Relaxed structures from a DFT study of interstitial Pd in GeSe (Pnma)

They can include metastable forms and reference structures, such as a clean host or a free molecule. Learned potentials proposed many of the starting structures, and made any amorphous part.

A periodic cell (Ge24PdSe24), relaxed in DD-RSH-CAM:
49
Lattice="0 -3.7969 -9.0978 0 -11.3908 0 -10.9665 0 -4.5489" pbc="T T T"
Se -9.265 -8.499 -11.512
Se -9.277 -4.726 -11.487
Se -9.341 -12.314 -11.415
Ge -6.797 -8.472 -10.811
Ge -6.822 -4.678 -10.798
Ge -6.974 -12.327 -10.642
Ge -1.33 -12.311 -9.61
Ge -1.33 -8.493 -9.57
Ge -1.384 -4.659 -9.626
Se -7.207 -6.591 -9.151
Se -7.232 -10.372 -9.121
Se -7.266 -2.834 -9.067
Se -3.775 -12.324 -8.952
Se -3.804 -4.738 -8.997
Se -3.778 -8.562 -8.938
Ge -9.716 -10.419 -8.539
Ge -9.697 -6.593 -8.545
Ge -9.77 -2.837 -8.465
Ge -4.099 -2.867 -7.314
Ge -4.028 -10.446 -7.243
Ge -4.038 -6.745 -7.157
Se -9.341 -8.504 -6.902
Se -1.516 -6.548 -6.869
Se -9.335 -12.301 -6.849
Se -1.523 -10.472 -6.791
Se -9.276 -4.729 -6.825
Se -1.61 -2.793 -6.739
Ge -6.843 -8.482 -6.372
Ge -6.799 -12.297 -6.349
Ge -6.755 -4.692 -6.291
Ge -0.968 -8.506 -5.243
Ge -1.291 -4.696 -5.104
Ge -1.301 -12.308 -5.03
Se -3.46 -8.345 -4.764
Se -7.213 -10.385 -4.712
Se -7.152 -6.641 -4.626
Se -3.77 -4.701 -4.6
Se -7.091 -2.781 -4.629
Se -3.788 -12.319 -4.468
Ge -9.631 -6.634 -4.054
Ge -9.579 -2.808 -4.122
Ge -9.683 -10.413 -4.025
Pd -5.492 -8.761 -3.408
Ge -3.995 -6.648 -2.911
Ge -4.143 -2.886 -2.89
Ge -4.232 -10.682 -2.529
Se -1.737 -10.336 -2.255
Se -1.548 -6.598 -2.175
Se -1.686 -2.832 -2.172

A periodic cell (Ge24PdSe24, charge +1, net moment 1 μB), relaxed in r2SCAN+rVV10:
49
Lattice="0 -3.7969 -9.0978 0 -11.3908 0 -10.9665 0 -4.5489" pbc="T T T"
Ge -9.338 -14.198 -12.936
Se -9.281 -8.506 -11.505
Se -9.214 -12.279 -11.423
Se -9.216 -4.719 -11.411
Ge -6.774 -8.452 -10.881
Ge -6.716 -12.298 -10.788
Ge -6.724 -4.686 -10.747
Ge -1.268 -4.935 -9.436
Se -7.084 -10.358 -9.2
Se -7.134 -6.603 -9.141
Se -3.741 -4.76 -9.061
Se -7.166 -2.797 -9.109
Se -3.867 -12.402 -8.96
Se -3.759 -8.594 -9.017
Ge -9.561 -10.37 -8.682
Ge -9.646 -6.601 -8.6
Ge -9.683 -2.832 -8.591
Ge -4.084 -10.46 -7.309
Ge -4.065 -6.686 -7.349
Ge -4.086 -2.953 -7.304
Se -9.245 -12.24 -6.968
Se -9.265 -8.52 -6.941
Se -9.314 -4.709 -6.905
Se -1.636 -10.512 -6.694
Se -1.612 -6.674 -6.733
Se -1.634 -2.88 -6.677
Ge -6.759 -8.398 -6.372
Ge -6.754 -12.304 -6.323
Ge -6.818 -4.665 -6.329
Pd -10.883 -10.565 -5.631
Ge -1.42 -12.366 -4.969
Ge -1.372 -8.635 -4.98
Ge -1.327 -4.788 -5.037
Se -7.003 -10.368 -4.667
Se -3.931 -12.457 -4.574
Se -3.895 -8.52 -4.629
Se -7.15 -6.579 -4.645
Se -7.174 -2.779 -4.644
Se -3.808 -4.781 -4.477
Ge -9.626 -6.62 -4.085
Ge -9.635 -2.806 -4.056
Ge -4.57 -10.494 -3.065
Ge -4.181 -6.702 -2.86
Ge -4.128 -2.899 -2.79
Se -2.001 -10.409 -2.455
Se -1.685 -6.68 -2.244
Se -1.623 -2.877 -2.186
Ge -1.531 -8.658 -0.705
Ge -1.313 -4.802 -0.544

A periodic cell (Ge24PdSe24, charge +1, net moment 1 μB), relaxed in r2SCAN+rVV10:
49
Lattice="0 -3.7969 -9.0978 0 -11.3908 0 -10.9665 0 -4.5489" pbc="T T T"
Se -9.311 -12.305 -11.491
Se -9.304 -4.706 -11.512
Se -9.408 -8.52 -11.433
Ge -6.817 -4.688 -10.877
Ge -6.85 -12.263 -10.837
Ge -7.074 -8.525 -10.661
Ge -1.384 -12.3 -9.64
Ge -1.393 -8.593 -9.618
Ge -1.374 -4.741 -9.596
Se -7.207 -6.582 -9.156
Se -7.166 -2.802 -9.199
Se -3.82 -12.361 -9.051
Se -7.247 -10.417 -9.1
Se -3.83 -8.571 -8.985
Se -3.823 -4.82 -8.988
Ge -9.702 -6.64 -8.556
Ge -9.66 -2.798 -8.611
Ge -9.758 -10.416 -8.481
Ge -4.149 -10.498 -7.356
Ge -4.074 -6.694 -7.279
Ge -4.11 -2.96 -7.264
Se -9.304 -12.328 -6.873
Se -9.304 -8.493 -6.852
Se -9.344 -4.703 -6.947
Se -1.571 -2.805 -6.882
Se -1.574 -6.731 -6.805
Se -1.672 -10.445 -6.729
Ge -6.872 -4.667 -6.366
Ge -6.796 -12.276 -6.293
Ge -6.775 -8.502 -6.284
Ge -1.023 -4.767 -5.264
Ge -1.298 -12.358 -5.116
Ge -1.375 -8.557 -5.026
Se -3.559 -4.617 -4.861
Se -7.204 -6.545 -4.658
Se -3.797 -12.353 -4.553
Se -7.146 -10.392 -4.603
Se -7.189 -2.823 -4.636
Se -3.869 -8.589 -4.459
Ge -9.639 -10.395 -4.108
Ge -9.674 -2.82 -4.068
Ge -9.704 -6.62 -4.03
Pd -5.497 -4.946 -3.337
Ge -3.971 -2.943 -3.003
Ge -4.146 -10.53 -2.836
Ge -4.284 -6.942 -2.541
Se -1.79 -6.602 -2.27
Se -1.681 -10.459 -2.183
Se -1.622 -2.867 -2.184
